Simulation summary

zinc monoxide in P42/mnm by HSE06 => theoretical smallest valence-to-conduction band separation at the same k-point 2.53 eV [expt.: ZnO (wurtzite, P63mc): band gap 3.37 eV (bulk)]
silver gallium aluminum oxide Ag2GaAlO4 in P-3m1 by HSE06 => theoretical smallest valence-to-conduction band separation at the same k-point 3.79 eV, theoretical Eg (with SOC) 2.41 eV
BeCaSi2S6 in I4/mcm by HSE06 => theoretical smallest valence-to-conduction band separation at the same k-point 3.95 eV
Sr2Ca2Be3SO4F12 in P-4m2 by HSE06 => theoretical smallest valence-to-conduction band separation at the same k-point 8.46 eV
AlGd2O3N in I4mm by HSE06 => theoretical smallest valence-to-conduction band separation at the same k-point 2.37 eV
NaCs2SbCl6 double perovskite by HSE06 => theoretical smallest valence-to-conduction band separation at the same k-point 4.08 eV, theoretical Eg (with SOC) 3.79 eV
Tl3InTiGeO10 in P21/m by HSEsol => theoretical smallest valence-to-conduction band separation at the same k-point 2.00 eV, theoretical Eg (with SOC) 1.85 eV, mass per unit volume 8.79 g cm⁻³, decomposition energy (negative if stable) 14 meV/atom
PtGe2Te2I4 in P-3m1 by HSE06 => theoretical smallest valence-to-conduction band separation at the same k-point 1.04 eV, theoretical Eg (with SOC) 0.72 eV
iron tin selenide Fe8SnSe18 in P21 by HSE06 => theoretical smallest valence-to-conduction band separation at the same k-point 1.13 eV
magnesium silicon nitride in R-3m by HSE06 => theoretical smallest valence-to-conduction band separation at the same k-point 6.73 eV [expt.: MgSiN2 (Pna21): smallest direct gap 6.35 eV (film, optical transmittance)]
KNbTeO6 in P312 by HSE06 => theoretical smallest valence-to-conduction band separation at the same k-point 3.83 eV
cesium protactinium oxide CsPa3O8 in Cmcm by HSE06 => theoretical smallest valence-to-conduction band separation at the same k-point 4.67 eV
ZnBeS2 in F-43m by HSE06 => theoretical smallest valence-to-conduction band separation at the same k-point 3.72 eV
SnS in Pnma by HSE06+D3 => theoretical smallest valence-to-conduction band separation at the same k-point 1.18 eV, theoretical Eg (with SOC) 0.47 eV, mass per unit volume 5.47 g cm⁻³, decomposition energy (negative if stable) 9 meV/atom [expt.: smallest direct gap 1.3 eV (orthorhombic, bulk), band gap 1.08 eV (300 K, optical absorption), density 5.08 g/cm³ (orthorhombic)]
SbAsTe3 in C2/m by HSE06+D3 => theoretical smallest valence-to-conduction band separation at the same k-point 0.55 eV, mass per unit volume 6.71 g cm⁻³, decomposition energy (negative if stable) 22 meV/atom
AlGaTbNdO6 in P-1 by r2SCAN (remark: 4f levels left out) => theoretical smallest valence-to-conduction band separation at the same k-point 5.84 eV
SnCs2TeSe2 in C2/m by HSE06 => theoretical smallest valence-to-conduction band separation at the same k-point 2.48 eV, theoretical Eg (with SOC) 2.26 eV
strontium dioxide in C2/c by HSEsol => theoretical smallest valence-to-conduction band separation at the same k-point 5.48 eV, mass per unit volume 4.67 g cm⁻³, decomposition energy (negative if stable) -110 meV/atom [expt.: SrO2 (tetragonal, I4/mmm): density 4.78 g/cm³ (298 K)]
AgHgVO4 in Pnma by HSE06 => theoretical smallest valence-to-conduction band separation at the same k-point 3.24 eV
strontium platinum selenide Sr5PtSe4 in R-3m by HSE06 => theoretical smallest valence-to-conduction band separation at the same k-point 2.42 eV, theoretical Eg (with SOC) 2.00 eV
La3SbTe3 in P213 by HSE06 => theoretical smallest valence-to-conduction band separation at the same k-point 1.10 eV
Mg10Sb2Te7 in I-4m2 by HSE06 => theoretical smallest valence-to-conduction band separation at the same k-point 2.16 eV, theoretical Eg (with SOC) 1.96 eV
Ga4Mg2O2S5Cl2 in P-3m1 by r2SCAN => theoretical smallest valence-to-conduction band separation at the same k-point 1.40 eV
KAgTeS3 in P21/c by HSE06 => theoretical smallest valence-to-conduction band separation at the same k-point 2.73 eV